We ran r²SCAN on Sc₃Cu₂ (P4/mmm) and found that its computed energy band gap is 0.00 eV.
We ran r²SCAN on Ti₄Mo (I4/m) and found that its mean atomic volume is 16.9 A^3/atom.
When Ti₆ZnSn (Pm-3) is calculated with r²SCAN, the magnetic moment per atom is 0.00 Bohr magnetons per atom.
When C₂H₅AgN₂O₅ (P2₁/c) is calculated with r²SCAN+rVV10, the m_e* (DOS) is 2.4 m_e, the N_c at room temperature is 9.2e+19 cm^-3, the energy of the next conduction band above the lowest one is 0.00 eV, the hole eff. mass is 3.2 m_e, the m_dh* is 6.0 m_e and the effective density of states in the valence band at room temperature is 3.7e+20 cm^-3.
We ran r²SCAN on Y3ScAl8 (R3m) and found that its reflectance at 450 nm is 55 %, its reflectance at 550 nm is 64 %, its reflectance at 633 nm is 62 % and its reflectance at 650 nm is 61 %.
We ran HSE06 on RbGa₃Br₈ (C2/m) and found that its computed smallest direct gap is 4.10 eV and its computed energy gap including spin-orbit interaction is 4.04 eV.
When PuBr₂Cl₅ (C2/m) is calculated with r²SCAN+rVV10, the EFG tensor eigenvalue V_zz for Br is 106 ×10²¹ V/m², the η_Q(Br) is 0.08, the Br quadrupolar coupling magnitude is 788 MHz and the maximum bromine nuclear quadrupole resonance (NQR) frequency is 394 MHz.
When 237Np Mössbauer spectroscopy of KNpTeSe (R3m) is calculated with r²SCAN+rVV10, the Np isomer shift relative to NpAl₂ is 24 mm/s.
We ran r²SCAN on Ba₄Nb₁₄O₂₃ (Cmmm) and found that its Drude plasma energy ħΩ_p is 1.96 eV, its root mean square (RMS) electron velocity on the Fermi surface is 2.73 ×10⁵ m/s, its ρ_0 × λ is 41.8 ×10⁻¹⁶ Ω m², its lowest plasma frequency ω_p is 1.05 eV, its maximum plasma frequency is 2.94 eV and its ρ × λ (best axis) is 19.9 ×10⁻¹⁶ Ω m².
We ran r²SCAN+U on K2CuP2O7 (Pnma) and found that its ΔE_hull is 0.0 meV atom⁻¹ and its density is 2.93 g cm⁻³.
When Sc₅SbTe₄ (I4/m) is calculated with r²SCAN+rVV10, the N(E_F) with SOC is 0.68 per eV per atom.
We ran r²SCAN on La2IrAgGa (P21/m) and found that its imaginary part of the dielectric constant due to interband transitions at 0.5 eV is 78, its imaginary part of the dielectric constant due to interband transitions at 0.75 eV is 57, its imaginary part of the dielectric constant due to interband transitions at 1 eV is 38, its imaginary part of the dielectric constant due to interband transitions at 1.25 eV is 26, its imaginary part of the dielectric constant due to interband transitions at 1.5 eV is 22 and its imaginary part of the dielectric constant due to interband transitions at 2 eV is 17.
We ran r²SCAN on FeRuTe₄ (P2/m) and found that its effective mass of holes in the b direction is 0.35 m_e, its hole band mass in a direction inclined at 5° to [100] is 0.47 m_e and its m_h at 5° to the (001) plane normal is 0.84 m_e.
When K₃RhCl₆ (P2₁/c) is calculated with r²SCAN+rVV10, the shortest Rh–Cl distance is 2.34 angstrom and the shortest K–Cl distance is 2.98 angstrom.
We ran r²SCAN+rVV10 on Na2AgCdBr6 (P1) and found that its occupation n_4d per Ag atom is 9.6, its occupied Ag 4d band center relative to the valence band maximum is -3.23 eV, its occupation n_4d per Cd atom is 10, its occupied Cd 4d band center relative to the valence band maximum is -7.52 eV, its occupation n_4p per Br atom is 5.6 and its occupied Br 4p band center relative to the valence band maximum is -1.68 eV.
We ran r²SCAN on Pr3Si2S8I (C2/c) and found that its mean Bader basin volume V_Bader of Pr is 19.9 Å³, its mean Bader basin volume V_Bader of Si is 5.3 Å³, its mean Bader basin volume V_Bader of S is 28.3 Å³ and its mean Bader basin volume V_Bader of I is 46.2 Å³.
When CsLiUP₂S₈ (R-3c) is calculated with HSE06, the computed energy band gap is 2.72 eV.
When CaV₂O₄ (Fddd) is calculated with r²SCAN+U shifted to the HSE06 gap, the n(0) is 2.04, the high-frequency dielectric constant ε_∞ is 4.14, the real part of the complex refractive index at 589 nm is 2.11, the long-wavelength refractive-index anisotropy is 0.115, the birefringence value (Δn) at λ = 589 nm is 0.137 and the direct optical absorption onset E_onset at 1 μm⁻¹ is 2.77 eV.
We ran r²SCAN+U on Ag₂MnAuCl₈ (P-1) and found that its magnetic polarization J is 0.16 T.
When CuAu6Ge (I4/mmm) is calculated with r²SCAN, the unscreened Drude plasma energy is 6.37 eV, the minimum unscreened plasma energy over polarizations is 5.66 eV, the localized surface plasmon resonance quality factor −ε_1/ε_2 at 633 nm is 0.98, the percentage of solar radiation absorbed by an opaque slab is 26 %, the visible light transmittance of a 10 nm film is 31 % and the hyperbolic spectral bandwidth Δ(ħω) is 0.00 eV.
We ran r²SCAN on U₄Ru₇As₆ (Im-3m) and found that its barycentre of the filled part of the As 4s band referenced to the Fermi energy is -11.97 eV, its occupation n_4p per As atom is 3.3 and its barycentre of the filled part of the As 4p band referenced to the Fermi energy is -4.33 eV.
When Sc₃NiIr₂Sn₃ (P-62m) is calculated with r²SCAN, the L* is 74, the CIE 1976 a* coordinate is 3, the b* coordinate in CIELAB colour space is 0.00 and the C* (CIELAB color) is 3.
When Rb₂UOCl₅ (I4mm) is calculated with HSE06, the computed energy band gap is 3.69 eV.
When LaZn11Ga (C2/m) is calculated with r²SCAN, the average net Bader charge per La atom is 1.36 e, the average net Bader charge per Zn atom is -0.10 e and the average net Bader charge per Ga atom is -0.27 e.
We ran r²SCAN on NaZn₄As₃ (R-3m) and found that its m_e* (DOS) is 1.4 m_e, its N_c at room temperature is 3.9e+19 cm^-3, its energy of the next conduction band above the lowest one is 0.75 eV, its hole eff. mass is 0.51 m_e, its m_dh* is 0.99 m_e and its effective density of states in the valence band at room temperature is 2.5e+19 cm^-3.
When Na₂B₂₉ (Imm2) is calculated with r²SCAN, the B 2p projected DOS at the Fermi level (states/eV per B atom) is 0.10.
When MgPt₂Zn₂Ga₂ (R-3m) is calculated with r²SCAN, the EFG tensor eigenvalue V_zz for Mg is 0.19 ×10²¹ V/m², the η_Q(Mg) is 0.00, the Mg quadrupolar coupling magnitude is 0.929 MHz, the maximum magnesium nuclear quadrupole resonance (NQR) frequency is 0.279 MHz, the EFG tensor eigenvalue V_zz for Zn is -3.17 ×10²¹ V/m² and the η_Q(Zn) is 0.00.
When FeWO₃F₂ (Cmcm) is calculated with r²SCAN+U, the mean Bader basin volume V_Bader of Fe is 10.3 Å³, the mean Bader basin volume V_Bader of W is 8.9 Å³, the mean Bader basin volume V_Bader of O is 15.2 Å³ and the mean Bader basin volume V_Bader of F is 13.1 Å³.
We ran r²SCAN on orthorhombic SrH₂ and found that its shortest Sr–H distance is 2.42 angstrom.
We ran r²SCAN on beta-K2SO4-type Rb₂MoO₄ and found that its mean atomic volume is 20.4 A^3/atom. In the lab, Rb2MoO4 (C2/m) shows a volume of 20.24 Å³/atom (diffraction).
When KTaWO6 (Ima2) is calculated with r²SCAN, the formation enthalpy is -2.69 eV atom⁻¹.
We ran r²SCAN on ScCoSn4 (I4/mcm) and found that its mean atomic volume is 21.8 A^3/atom.